First-principles data

## CsGaO2 [Fd-3m]
DFT (r2SCAN) results
formation energy: -2.0 eV per atom

## CrIrO6Tl [P312]
SOGGA results
remark: doubtful
average DOS within approximately ±0.2 eV of the Fermi level: 0.613 states/eV per atom
DOS spin polarization near EF: 27.74 %
largest local spin magnetic moment μ_spin: 1.573 μB

## SiTi [Cmmm]
r2SCAN+rVV10 results
average DOS within approximately ±0.2 eV of the Fermi level: 0.535 states/eV per atom
average Fermi velocity: 4.833 10⁵ m/s

## MoSe6Zr3 [R-3]
hybrid DFT (HSE06) results
net spin moment: 0.2 μ_B/atom

## MgNi2O3 [C2/c]
rigid-ion Morse (force field) results
remark: not the ground state
transverse elastic wave velocity in the polycrystal: 4.428 km s⁻¹
Debye temperature from elastic constants: 696.0 K

## NaScTe2 [R-3m]
GAM results
threshold energy for strong absorption (10 per micrometer): 1.453 eV
reflectance R at λ = 589 nm: 36.74 %
real part of the complex refractive index at 589 nm: 3.282
Im(ñ) at 589 nm: 1.555
real part of the complex refractive index at 193 nm: 1.508
Im(ñ) at 193 nm: 1.548

## rhombohedral LaAlO3 [R-3c]
DFT (r2SCAN) results
bulk modulus B0: 202 GPa
measured: bulk modulus 190 GPa

## BeHgSnSe4 [I-4]
revM11 results
theoretical lowest direct bandgap: 5.685 eV

## AgF6Rb2Y [Fm-3m]
DFT (r2SCAN) results
threshold energy for strong absorption (10 per micrometer): 6.879 eV
reflectance R at λ = 589 nm: 4.045 %
real part of the complex refractive index at 589 nm: 1.504
Im(ñ) at 589 nm: 0.000
real part of the complex refractive index at 193 nm: 1.662
Im(ñ) at 193 nm: 0.041

## AgAuNi6Zn4 [I4/mmm]
DFT (r2SCAN) results
average DOS within approximately ±0.4 eV of the Fermi level: 0.510 states/eV per atom

## CaP4 [P2_1/c]
HSEsol results
theoretical lowest direct bandgap: 1.639 eV
harmonic average of the effective mass of holes over crystal directions: 0.566 m0

## GaHfMn [I4mm]
MACE-MPA-0 (machine-learned potential) results
remark: doubtful: it relaxed to a cell whose proportions differ from the given one's by over 8%
formation energy: -0.3 eV per atom

## CoIr5 [C2/m], spins 120° spiral
DFT (PBEsol) results
remark: doubtful
net spin moment: 0.0 μ_B/atom

## Eu3Bi2 [R-3c]
DFT (r2SCAN) results
net spin moment: 4.2 μ_B/atom

## Al4Co5Ti [P4/mmm], +3% uniaxial strain along [110]
DFT (LDA) results
average DOS within approximately ±0.2 eV of the Fermi level: 0.606 states/eV per atom
DOS spin polarization near EF: 1.06 %
largest local spin magnetic moment μ_spin: 0.079 μB

## ordered Cd0.125Zn0.875Te [R3m]
MACE-MPA-0 (machine-learned potential) results
formation energy: -0.5 eV per atom

## SeO2 [Pmc21]
rev-vdW-DF2 results
remark: doubtful: it relaxed to a cell whose proportions differ from the given one's by over 8%
V/N: 14 Å³ per atom
measured: SeO2 (P42/mbc): volume 14.75 Å³/atom (286 K, diffraction)

## TaNb4N5 [R-3m], at 6 GPa
MACE-MPA-0 (machine-learned potential) results
V/N: 11 Å³ per atom

## GaLi2Rh [F-43m], +2.4% biaxial strain in the (001) plane
DFT (PBEsol) results
V/N: 13 Å³ per atom
measured: unstrained GaLi2Rh (F-43m): volume 13.72 Å³/atom (diffraction)

## Cd3PbS4 [Cm]
hybrid DFT (HSE06) results
V/N: 27 Å³ per atom

## Ruddlesden–Popper O7Sr3Ti2, -4.5% biaxial strain in the (110) plane
DFT (PBEsol) results
V/N: 12 Å³ per atom
measured: unstrained O7Sr3Ti2 (I4/mmm): volume 12.92 Å³/atom (diffraction)

## ordered Ge0.75Si0.25C [P-6m2]
mBEEF results
theoretical lowest direct bandgap: 1.848 eV

## KCdCrBr6 [P312], +1% biaxial strain in the (0001) plane, other dimensions held
DD-PBE0 results
net spin moment: 0.3 μ_B/atom

## HgInSbSe [R3m]
WC results
GH: 17.17 GPa
Young's modulus (Voigt–Reuss–Hill average): 46.01 GPa
c11: 74.52 GPa
c12: 35.16 GPa
c13: 32.21 GPa
c33: 82.36 GPa

## Fe4GaTi3 [P4/mmm], +3% biaxial strain in the (001) plane
DFT (PBEsol) results
reflectance R at λ = 589 nm: 59.08 %
real part of the complex refractive index at 589 nm: 4.573
Im(ñ) at 589 nm: 3.693
real part of the complex refractive index at 193 nm: 1.165
Im(ñ) at 193 nm: 2.188

## C2H18CdN2O12S2 [P-1], at 1.5 GPa
r2SCAN+D3(BJ) results
V/N: 8 Å³ per atom
measured: C2H18CdN2O12S2 (P-1) at ambient pressure: volume 9.09 Å³/atom (293 K, diffraction)

## Ag3AsSe3 [R3c], on the lattice of Ag3AsS3
DFT (r2SCAN) results
electron effective mass m*: 0.29 m0

## Pb6SiSe8 [F-43m]
SG4 results
electron effective mass m*: 0.38 m0

## AuLaSTe [R-3m]
HSE06+D3(BJ) results
remark: doubtful
theoretical energy band gap: 0.2 eV

## CoI3 [C2/m], +1.6% uniaxial strain along [010]
DFT (LDA) results
V/N: 28 Å³ per atom

## TaNi3 [Pmmn], -1.5% biaxial strain in the (001) plane, other dimensions held
PET-OMAD-S (machine-learned potential) results
strain-induced change in total energy: 9.216 meV/atom
direction-averaged in-plane stress σip (positive for tension): -8.652 GPa

## FeSb2O6 [P-31c]
DFT (PBEsol) results
V/N: 11 Å³ per atom